[r²SCAN+U] Co10AsO16 in P2/m: volume = 10 Å³/atom
[r²SCAN] CoFeMo₂N₄ in P2₁/m: volume = 10 Å³/atom
[GGA-PBE] BiSbO₃ in R3m: volume = 19 Å³/atom
[r²SCAN] Li₂MgMnN₂ in P4/nmm: volume = 11 Å³/atom
[GGA-PBE] GaGeTe in R3̄m: volume = 31 Å³/atom
[GGA-PBE] Tl2SbF5 in Cmcm: volume = 22 Å³/atom
[r²SCAN] Pd6BeTl2 in Fm-3m: volume = 16 Å³/atom
[r²SCANh] bütschliite K₂Ca(CO₃)₂: volume = 14 Å³/atom; vs experimental value: volume 13.80 Å³/atom (diffraction)
[r²SCAN] CeTiB₄ in P6/mmm: volume = 10 Å³/atom
[GGA-PBE] LiMgPtSb in F4̄3m: volume = 17 Å³/atom
[GGA-PBE] HfNiSn in P6̄2c: volume = 18 Å³/atom; vs experimental value: HfNiSn (F-43m): volume 18.77 Å³/atom (diffraction)
[r²SCAN] PaB₂O₅ in I4₁/amd: volume = 13 Å³/atom
[GGA-PBE] Na₂LiBN₂ in P4₂/mnm: volume = 13 Å³/atom
[r²SCAN] Ca2IrO4 in Pbam: volume = 12 Å³/atom; vs experimental value: Ca2IrO4 (P-62m): volume 11.70 Å³/atom (diffraction)
[r²SCAN+rVV10] alpha-AgVO3 in C2/c: volume = 15 Å³/atom; vs experimental value: volume 14.08 Å³/atom (diffraction)
[r²SCAN] KVCl₃ in P6₃/mmc: volume = 25 Å³/atom
[r²SCAN+rVV10] CsAg₂NbS₄ in I4̄2m: volume = 26 Å³/atom
[r²SCAN+D4] LuAgOSe in P4bm: volume = 18 Å³/atom
[r²SCAN+rVV10] NaMnF₄ in P2₁/c: volume = 13 Å³/atom; vs experimental value: volume 12.81 Å³/atom (diffraction)
[r²SCAN+rVV10] K₂Na₂SiSe₄ in Ibam: volume = 30 Å³/atom
[r²SCAN+D4] AsOBr₃ in Pnma: volume = 29 Å³/atom
[r²SCAN] CsLi₃Zn₂Se₄ in I4̄m2: volume = 23 Å³/atom
[r²SCAN] LuCo₅Pd₄ in I4/mmm: volume = 14 Å³/atom
[r²SCAN] η-TiNi₃: volume = 11 Å³/atom; vs experimental value: volume 11.67 Å³/atom (diffraction)